Computed values

We ran B3LYP on tetragonal CeC2 and found that its volume is 17 A^3/atom. In experiments on it, the volume is 16.21 Å³/atom (diffraction). We ran PBE0 on SrMg3SiN4 in I41/a, no. 88 and found that its calculated smallest valence-to-conduction band separation at the same k-point is 4.86 eV. We ran PBE on YCl3 in C2/m, no. 12 and found that its volume is 36 A^3/atom. In the lab, it shows a volume of 31.05 Å³/atom (diffraction). We ran PBE+D3 on Cs2SO4 in Pnma and found that its formation energy is -1.9 eV atom⁻¹. When Cs2SO4 (Pnma) is measured, the formation enthalpy is -1443 kJ/mol (298 K).